Computed values

Li3Ag in Fm-3m, neutral Li-on-Ag antisite, 32-atom cell, Li-rich | DFT-r2SCAN | formation enthalpy: 0.1 eV
BiSbTe₃ in R3m, No. 160 | r2SCAN+D4 | calculated max. energy gap near E_F: 0.257 eV | calculated highest occupied to lowest unoccupied eigenvalue gap: 0.257 eV
Ti2Mo2CN in I-4m2 | PET-OMAD-S (machine-learned potential) | K_0: 186 GPa
ZrHf₂TiO₈ in P1̄, No. 2 | DFT-PBE | formation energy: -3.4 eV/atom
AlB2-type YB2 in P6/mmm, La substituting for Y, 1 in 8 | DFT-r2SCAN | length of lattice vector a: 3.310 Å | lattice parameter c: 3.930 Å | ⟨d_NN⟩ (dopant site, 12-fold coordination): 2.797 Å | relative variation of the volume per atom: 2.308 %
Mg₃As₂P₄ in P4̄3m, No. 215 | DFT-r2SCAN | formation energy: -0.2 eV/atom
rhombohedral Bi | r2SCAN+D4 | cell volume per atom: 36 A^3/atom [lab value: volume = 35.39 Å³/atom (diffraction)]
CoPt, (11-20) film, about 8 Å thick ({110} on the underlying cubic axes) | vdW-DF-cx | work function Φ: 5.1 eV
TiSnS₃Se in P3m1, No. 156, neutral selenium vacancy (VSe), 24-atom supercell, elemental reference states | DFT (LDA) | formation enthalpy: 1.1 eV
Hf2Zr2N3 in R3m, neutral Hf vacancy (3-fold site), under -0.8% of biaxial strain in the (0001) plane (on the ordered crystal's own axes), 28-atom cell | DFT-PBE | average outward displacement of the defect's nearest neighbors: 0.045 Å | maximum host-atom displacement Δr_max: 0.105 Å
Zn₃SiSe in P3m1, No. 156, ultrathin sheet, number of layers: 2 | rev-vdW-DF2 | density of electronic states g(E) within roughly 0.2 eV on either side of the Fermi level: 0.214 states/eV per atom
B2 NiMn in Pm-3m, (110) surface, 6.2 Å film | DFT-PBE | density of electronic states g(E) within roughly 0.2 eV on either side of the Fermi level: 0.677 states/eV per atom | spin polarisation near the Fermi level: -28.83 % | maximum local spin moment: 3.627 Bohr magnetons
SnGeBi₄Se₈ in Cm, No. 8 | r2SCAN+D3(BJ) | cell volume per atom: 28 A^3/atom
TaWCN in Pmm2, No. 25 | DFT-PBEsol | length of lattice vector a: 2.847 Å | cell parameter along the b axis: 2.921 Å | lattice parameter c: 5.052 Å
ordered Cd₀.₂Zn₀.₈Se (100) in I4̄m2, No. 119, film thickness 8.1 Å | CHGNet 0.3.0 (machine-learned potential) | surface energy: 0.2 J/m^2
ordered Mg₀.₈Zn₀.₂O in R3̄m, No. 166, neutral zinc vacancy (VZn), 40-atom supercell, elemental reference states | DFT-r2SCAN | formation enthalpy: 6.0 eV